Computed values

According to HISS, 1T-palladium diselenide has a calculated E_g of 0.00 eV. When PdSe2 (layered pentagonal, Pbca) is measured, the band gap is 0.5 eV (optical transmission and reflection).
At the PBEsol level, MgV2O6 [C2/m] (-3.6% uniaxial strain along [100], other dimensions held) (remark: doubtful: a label or description may not fit the structure that was computed) shows a lowest Γ-point phonon frequency excluding acoustic modes (imaginary reported as negative) of 108.0 1/cm and a relative permittivity ε_r (electronic contribution, averaged over directions) of 4.218.
According to PBEsol, BiLaRb₂Te₄ [P2/m, No. 10] has a lowest Γ-point phonon frequency excluding acoustic modes (imaginary reported as negative) of 31.04 1/cm, a relative permittivity ε_r (electronic contribution, averaged over directions) of 8.180 and a static refractive index n(0) averaged over directions of 2.860.
At the HSEsol level, Al₃PtLa₂ [R3̄m, No. 166] (remark: without LO-TO splitting) shows a highest Γ-point phonon frequency of 316 1/cm.
At the PBEsol level, AlCr₆Si [P4/mmm, No. 123] (remark: doubtful) shows a polycrystalline transverse sound velocity of 4.070 km/s and an elastic-constant Debye temperature T_D of 590.9 K.
According to HSE03, InGa3P2As2 [Pm] (on the lattice of InGa3P2Sb2) has a calculated E_g of 0.27 eV.
According to LDA, TiCrSi₃C₅ [P3m1, No. 156] (biaxial ε_∥ = -1%, (0001) plane) has a volume per atom of 10.7 A^3/atom.
According to HSE06, AlZnMgY [F4̄3m, No. 216] (at p = 1.5 GPa) has a calculated E_g of 0.00 eV.